DFT results

Task: estimate the PBE+D3(BJ) result for a neutral S vacancy (site 1 of 4) in Ta3NbS8 (C2/m) (24-atom cell).
Answer: density of states within about 0.4 eV of the Fermi level 0.458 states/eV per atom

Q: What does DFT (PBEsol) give for an atomically thin sheet of Bi₂Te₂Se?
A: The electron affinity is 4.60 eV.

Q: What does EAM (force field) give for CoAg (P-6m2)?
A: The volume is 14.3 Å³/atom.

Task: estimate the PBE+D3(BJ) result for an atomically thin sheet of CuClBr (Cm, monoclinic) (number of layers: 5) (remark: doubtful).
Answer: work function 6.51 eV

Q: What does DFT (PBEsol) give for an Au-for-Ir substitution (site 1 of 2) in Ir₃Co₅ (Fmm2, orthorhombic) (biaxial ε∥ = -3.6% in (100) ∥ {11-20}_hex of the parent lattice, 8.33% Au-doped)?
A: The density of states within about 0.4 eV of the Fermi level is 1.186 states/eV per atom, the spin polarisation near the Fermi level is -9.82 %, the net spin moment of the cell is 30.05 μB and the largest spin moment on one atom is 1.506 μB.

Task: estimate the DFT (PBEsol) result for a neutral Zr vacancy (site 1 of 2) in HfZr3O8 (I-42m) (24-atom cell, from the pure elements).
Answer: formation energy 16.93 eV

Q: What does PBE+D3(BJ) give for yttrium oxyiodide (P4/nmm, tetragonal)?
A: The elastic constant C44 is 13.11 GPa and the Poisson's ratio (Hill average) is 0.217.

Task: estimate the r²SCAN+D3(BJ) result for a neutral H vacancy (site 2 of 2) in LiH₂N (C2, monoclinic) (32 atoms/cell).
Answer: calculated widest gap near the Fermi level 1.861 eV and calculated gap between filled and empty levels 1.616 eV

Task: estimate the WC result for silver gallium telluride (I-42d, tetragonal).
Answer: volume 30.2 Å³/atom
In the lab, AgGaTe2 (I-42d) shows a volume of 29.51 Å³/atom (diffraction).

Q: What does DFT (PBEsol) give for A15 niobium-germanium (remark: doubtful)?
A: The density of states within about 0.4 eV of the Fermi level is 1.036 states/eV per atom.

Task: estimate the PBE+D3 result for Bi₄ZnCdS₈ (I-4, tetragonal).
Answer: electron effective mass 0.36 m_e

Q: What does DFT (PBEsol) give for the (110) surface of HfSiO4 (I41/amd) (4.7 Å film)?
A: The electron affinity is 4.02 eV.

Q: What does DFT (PBE) give for the (001) surface plane of B27 iron monoboride (slab thickness = 8.0 Å)?
A: The mean distance to the nearest neighbour is 1.918 Å, the distance between the film's outermost nuclei is 7.013 Å and the shortest distance between two atoms is 1.664 Å.

Task: estimate the DFT (PBEsol) result for the (010) surface of HfVO4 (Cmmm) (9.9 Å film).
Answer: mean distance to the nearest neighbour 1.933 Å, distance between the film's outermost nuclei 8.920 Å and shortest distance between two atoms 1.816 Å

Q: What does PET-OMat-S (machine-learned potential) give for the (11-20) surface plane of ordered Ge₀.₂₅Si₀.₇₅ (R3m, rhombohedral) (7.8 Å slab, dangling bonds saturated with H)?
A: The surface energy relative to the bulk and H2 molecules is 0.113 J/m².

Q: What does DFT (PBEsol) give for the (010) surface of FeCoB2 (Pmc21) (3.9 Å film)?
A: The magnetic moment is 0.76 μB/atom.